DFT results

[MACE-MPA-0 (machine-learned potential)] monoclinic Sc3In3AlN7 (space group Cm, No. 8): lowest optical phonon frequency at Γ (imaginary shown as negative) = 89.71 1/cm
[GGA-PBE] fluorite-type Al2Cu, +0.5% biaxial strain in the (111) plane: V/N = 16.3 Å3/atom; vs lab value: unstrained Al2Cu (I4/mcm): volume 14.96 Å³/atom (diffraction)
[HSE06] Ca2HfZrO6 (space group Fm-3m): calculated minimum direct band gap = 5.090 eV
[MACE-MPA-0 (machine-learned potential)] orthorhombic CaMgB8 (space group Pmn21, No. 31): V/N = 9.4 Å3/atom
[r²SCAN] Sn2GePb2 (space group Imm2): V/N = 35.3 Å3/atom
[revPBE] tetragonal FeRe2CSn (space group P4/mmm, No. 123) (remark: not the ground state): calculated band-gap energy = 0.00 eV
[HSE06@PBE] orthorhombic In2PBr (space group Pmn21, No. 31), -1.5% uniaxial strain along [100]: calculated minimum direct band gap = 1.694 eV
[GGA-PBE] HfTiO4 (space group P-4m2): enthalpy of formation = -3.21 eV per atom; vs lab value: HfTiO4 (orthorhombic alpha-PbO2 type, disordered, Pbcn): formation enthalpy -2034 kJ/mol (powder, 298 K, oxide-melt solution calorimetry with tabulated oxide enthalpies)
[GGA-PBEsol] rhombohedral TaSiC2 (space group R3m, No. 160): lowest optical phonon frequency at Γ (imaginary shown as negative) = 136.3 1/cm
[PET-MAD-S 1.6+D3(BJ) (machine-learned potential)] 2H-gallium monophosphide: stiffness matrix element C44 = 41.48 GPa, ν (Hill average) = 0.244, empirically predicted hardness H_V = 7.703 GPa, v_L (polycrystal) = 5.991 km/s, polycrystalline transverse sound velocity = 3.488 km/s, Debye temperature from elastic constants = 424.9 K; vs lab value: GaP (F-43m): Poisson's ratio 0.305 (298 K), Knoop hardness 9.5 GPa, longitudinal speed of sound 6.3 km/s, transverse speed of sound 3.75 km/s; GaP (zincblende, F-43m): Debye temperature 460 K (0 K)
[r²SCAN] cubic CsO4Cl, +1% uniaxial strain along [110], other dimensions held: average electron effective mass = 0.57 m_0
[r²SCAN] orthorhombic Al3PAs2 (space group Imm2, No. 44): static dielectric constant = 10.0
[r²SCAN] monoclinic Zn2Al5 (space group C2/m, No. 12), -1.5% biaxial strain in the (001) plane: DOS near E_F (about ±0.2 eV) = 0.352 states/eV per atom, mean in-plane normal stress in the tension-positive convention = -1.865 GPa
[vdW-DF-C09] 1T-NbTe2 (space group P-3m1), +3% biaxial strain in the (0001) plane, other dimensions held (remark: without LO-TO splitting): highest phonon wavenumber at q = 0 (without LO–TO splitting) = 238 1/cm; vs lab value: unstrained NbTe2 (monoclinic distorted 1T, C2/m): highest zone-centre phonon 254.1 cm⁻¹ (Raman spectroscopy)
[GGA-PBE] NbWS2Se2, nanosheet, -0.8% biaxial strain in its plane: average distance from each atom to its closest neighbor = 2.469 angstrom, height difference Δz between the highest and lowest atoms = 3.276 angstrom, minimum first-shell coordination distance d_min of Se = 2.553 angstrom, first-shell Se bond distance (max.) = 2.607 angstrom
[GGA-PBE] rhombohedral ordered W0.5Mo0.5Zn6 (space group R-3m, No. 166), -4.5% biaxial strain in the (0001) plane: V/N = 15.2 Å3/atom
[MACE-MPA-0+D3(BJ) (machine-learned potential)] trigonal ordered InSe0.5S0.5 (space group P3m1, No. 156), P3m1 order with 33% unlike pairs: V/N = 28.8 Å3/atom
[vdW-DF-cx] AgAlNCl (space group R3m): enthalpy of formation = 0.03 eV per atom
[r²SCAN] rhombohedral PbSnPBi (space group R3m, No. 160) (remark: doubtful: it includes the strain energy of another functional's geometry): enthalpy of formation = 0.25 eV per atom
[GGA-PBE] B2 MgAg (space group Pm-3m, No. 221), at 12 GPa: DOS near E_F (about ±0.2 eV) = 0.269 states/eV per atom, ⟨v_F⟩ = 13.05 10⁵ m/s
[GGA-PBEsol] rhombohedral Hf5C4N (space group R-3m, No. 166), +3.6% biaxial strain in the (0001) plane: V/N = 12.7 Å3/atom
[SCAN] monoclinic KH2PO3Te (space group Cm, No. 8): V/N = 16.3 Å3/atom
[r²SCAN] triclinic ordered Mg0.25Cd0.5Zn0.25Se (space group P1, No. 1): V/N = 26.6 Å3/atom
[PET-OMat-S (machine-learned potential)] trigonal InGaAlN3 (space group P3m1, No. 156): stiffness matrix element C44 = 71.98 GPa
[MACE-MPA-0 (machine-learned potential)] orthorhombic ordered MgCuSi0.5Ge0.5O4 (space group Imm2, No. 44), +1.2% biaxial strain in the (100) plane: energy relative to the unstrained structure = 2.807 meV per atom, mean in-plane normal stress in the tension-positive convention = 3.627 GPa
[GW (G₀W₀@PBE)] γ-indium(II) selenide: calculated band-gap energy = 0.91 eV; vs lab value: band gap 1.25 eV (γ, single crystal, 298 K, PL peak energy, exfoliated multilayer flake about 20 nm thick, photoluminescence)
[LAK] LaMnSi2 (space group Cmcm), +1.2% biaxial strain in the (100) plane: DOS near E_F (about ±0.2 eV) = 0.454 states/eV per atom, spin polarisation near the Fermi level = -16.51 %, largest atomic spin magnetic moment = 3.445 μB; vs lab value: unstrained LaMnSi2 (Cmcm): ordered moment 2.07 μB (for Mn, 2 K, neutron powder diffraction)
[MACE-MPA-0 (machine-learned potential)] orthorhombic Sr2CaWO6 (space group Pmmn, No. 59): relative energy E_rel (reference: P21/c structure) = 70.95 meV per atom
[PBEsol+D3(BJ)] trigonal HgZn2SeTe2 (space group P3m1, No. 156): calculated band-gap energy = 0.00 eV
[GGA-PBE] rhombohedral Y4Cr6Pt7 (space group R-3m, No. 166): calculated k-mesh bandgap (can be wider than the actual bandgap, values under 0.1 eV given as 0) = 0.00 eV
[r2SCAN+D3(BJ)] α-elemental tin (space group Fd-3m, No. 227): V/N = 34.7 Å3/atom; vs lab value: volume 34.19 Å³/atom (diffraction)
[LDA] hexagonal ordered W0.5Mo0.5STe (space group P-6m2, No. 187) (remark: doubtful: it includes the strain energy of another functional's geometry): enthalpy of formation = -0.60 eV per atom